Computed values

Q: What does HSE06 give for tetragonal Ag2GaBS4 (I-4)?
A: The calculated VBM–CBM gap is 2.82 eV.

Q: What does r²SCAN+rVV10 give for rhombohedral CaSn2Br6 (R-3m)?
A: The lowest zone-center optical phonon frequency (negative if imaginary) is 15.90 cm-1.

Q: What does optB88-vdW give for cubic RuNiZnGa (F-43m)?
A: The ΔHf is -0.25 eV per atom.

In the lab, ZrO2 (monoclinic, P21/c) at ambient pressure shows a smallest direct gap of 5.3 eV (electron energy loss spectroscopy).
Task: estimate the HSE06 result for rutile-type ZrO2 (P42/mnm) (at 6 GPa).
Answer: calculated lowest direct bandgap 5.247 eV

Q: What does r²SCAN give for tetragonal Hf2Sn (I4/mmm) (remark: without LO-TO splitting)?
A: The top zone-centre optical mode is 157 cm-1.

Q: What does r²SCAN give for tetragonal RhIr2 (I4/mmm) (keeping the RhCu2 lattice)?
A: The DOS within ~0.2 eV of EF is 0.826 states/eV per atom, the ⟨vF⟩ is 7.274 10⁵ m/s, the unscreened plasma energy averaged over polarisation directions is 10.81 eV, the intraband plasma energy for polarisation parallel to the basal plane is 11.24 eV, the free-carrier plasma energy in the c direction is 9.892 eV and the orientationally averaged ρλ figure of merit is 3.704 10⁻¹⁶ Ω m².

Task: estimate the r²SCAN result for tetragonal SrHg2Ga2 (I4/mmm).
Answer: cell volume per atom 24.0 Å^3/atom

Q: What does vdW-DF2 give for tetragonal GaAl2BN4 (I-42m)?
A: The lowest zone-center optical phonon frequency (negative if imaginary) is 262.8 cm-1.